Calculated properties

When Ca₂Mg₄AsN₃ (space group Cm, No. 8) is calculated with DFT (PBE), the bulk modulus B_0 is 77 GPa.

We ran DFT (PBEsol) on the (112̄0) surface plane of Al₂CS (space group R3m, No. 160) (6.9 Å thick) (remark: doubtful: it includes the strain energy of another functional's geometry) and found that its surface energy is 1.3 J/m^2.

When In₆Al₂Te₇S (space group Amm2, No. 38) is calculated with MACE-MPA-0 (machine-learned potential), the E_form is -0.4 eV/atom.

We ran MACE-MPA-0 (machine-learned potential) on the (112̄0) surface plane of Si₂CGe (space group R3m, No. 160) (8.4 Å thick) and found that its surface energy is 0.7 J/m^2.

We ran DFT (PBE) on GeSi3 (space group P2/m) and found that its atomic volume is 21 Å³ per atom.

When the (100) surface plane of GdPd₂P₂ (space group I4/mmm, No. 139) (6.2 Å thick) is calculated with DFT (PBE), the maximum atom-resolved spin moment is 6.931 μB.

When the Al_Ge defect (site 3 of 6) in Ge₆Si (space group C2/m, No. 12) (1 of 36 replaced) is calculated with DFT (PBE), the calculated E_gap (HOMO-LUMO) is 0.000 eV.

When the (0001) surface plane of alpha-Ga₂O₃ (space group R3̄c, No. 167) (9.1 Å thick) is calculated with HSE06@PBE, the electron affinity (EA) is 3.9 eV. As measured, Ga2O3 (C2/m) has an electron affinity of 4 eV (approximate).

We ran DFT (PBEsol) on the (110) surface plane of Heusler TiFe₂Sn (space group Fm3̄m, No. 225) (6.3 Å thick) (remark: doubtful) and found that its density of states within about 0.2 eV of the Fermi energy is 1.394 states/eV per atom.

When the (11-20) surface of ZrTiN2 (space group R-3m) (7.7 Å film) is calculated with CHGNet 0.3.0 (machine-learned potential), the surface energy is 1.3 J/m^2.

We ran PBE+D3(BJ) on a 2D slab of InTe (space group R3m, No. 160) (2 monolayers) and found that its energy of cleavage is 0.3 J/m^2.

When a (001) film of SiO2 (about 9 Å thick, with S for the outermost O) is calculated with HSEsol, the ionization potential is 7.9 eV.

We ran BLYP on the (100) surface plane of VWN₂ (space group Imm2, No. 44) (5.6 Å thick) and found that its density of states within about 0.2 eV of the Fermi energy is 0.703 states/eV per atom.

When MgZnSi₂O₆ (space group Cm, No. 8) is calculated with DFT (PBEsol), the average distance from Mg to its 6 nearest neighbors is 2.239 Å and the average distance from Zn to its 6 nearest neighbors is 2.242 Å.

When the (111) surface of Cd (space group Fm-3m) (7.6 Å film) is calculated with DFT (PBEsol), the electron work function is 4.2 eV. Experiment gives Cd (P63/mmc) a work function of 4.08 eV.

We ran HSE06@PBE on the (101̄0) surface plane of B4 MgS (13.9 Å thick) and found that its calculated energy gap is 4.3 eV.

We ran PBE+D3(BJ) on a 2D slab of BiSbTe₃ (space group C2/m, No. 12) (thickness 1 layer) and found that its ionization potential is 5.1 eV.

We ran PET-MAD-S 1.6 (machine-learned potential) on Au₂Ag₇In₃ (space group Amm2, No. 38) and found that its G_Hill is 19.43 GPa, its E_Hill is 53.62 GPa, its maximum zone-centre phonon frequency ω_max of the modelled cell is 159.3 1/cm, its Hill-averaged Poisson ratio is 0.380, its v_L (polycrystal) is 3.029 km/s and its S-wave velocity of the polycrystalline material is 1.333 km/s.

When the Pb_Sb defect (site 3 of 4) in a sheet of SnGeSb₄Te₈ (25% Pb-doped) is calculated with optB88-vdW (remark: doubtful), the electron work function is 5.0 eV.

When Ba₂SiGeO₆ (space group P2₁, No. 4) is calculated with DFT (PBEsol), the average distance from Ge to its 4 nearest neighbors is 1.767 Å and the average distance from Si to its 4 nearest neighbors is 1.645 Å.

We ran r2SCAN+D3(BJ) on CsRbPtCl3Br3 (space group R3m) (remark: doubtful: it includes the strain energy of another functional's geometry) and found that its E_form is -1.5 eV/atom.

When Ni (space group Fm-3m) is calculated with DFT (r2SCAN), the density of states within about 0.4 eV of the Fermi energy is 1.187 states/eV per atom, the spin polarization near E_F is -77.28 % and the maximum atom-resolved spin moment is 0.862 μB. Measurements on it find an ordered moment of 0.6 μB (fcc, for Ni, 0 K, neutron diffraction).

We ran DFT (PBE) on the (100) surface of MgW (space group Cmmm) (8.4 Å film) and found that its calculated energy gap is 0.0 eV.

When the (110) surface plane of YScInN₃ (space group I4mm, No. 107) (9.5 Å thick) is calculated with hybrid DFT (HSE06), the electron affinity (EA) is 2.7 eV.

When a 2D slab of InGaSe₂ (space group Cm, No. 8) (thickness 1 layer) is calculated with PBE+D3(BJ) (remark: doubtful), the ionization potential is 5.8 eV.

We ran DFT (PBEsol) on the Sn_Bi⁰ defect (site 2 of 4) in a sheet of SnGeBi₄Se₄Te₄ (supercell size: 28 atoms) and found that its out-of-plane distance between the outermost atoms is 10.81 Å, its mean radial displacement of the defect's first coordination shell (positive outward) is -0.007 Å and its largest host-atom relaxation distance is 0.153 Å.

We ran MACE-MPA-0 (machine-learned potential) on NiHgAl₄ (space group R3̄m, No. 166) and found that its wavenumber of the lowest-lying optical phonon at the Brillouin zone centre (negative if imaginary) is 76.74 1/cm.

When Cu₄OSe (space group P4̄3m, No. 215) is calculated with r2SCAN+rVV10, the effective mass of electrons is 0.51 m_e.

When a (010) thin film of CaMgSi (t ≈ 9 Å, outermost Mg atoms replaced with Na) is calculated with DFT (PBEsol), the density of states within about 0.2 eV of the Fermi energy is 0.622 states/eV per atom.

We ran DFT (PBEsol) on the S_N defect (site 1 of 3) in HfTi₇N₄ (space group Amm2, No. 38) (1 of 8 replaced) and found that its substitution energy is 1.8 eV.

We ran DFT (PBEsol) on the (110) surface plane of YSc₄N₅ (space group C2/m, No. 12) (9.1 Å thick) and found that its electron affinity (EA) is 2.9 eV.

When ZnSnO₃ (space group C2/m, No. 12) is calculated with DFT (PBE) (remark: doubtful), the reciprocal of the direction-averaged inverse hole effective mass is 1.660 m_e.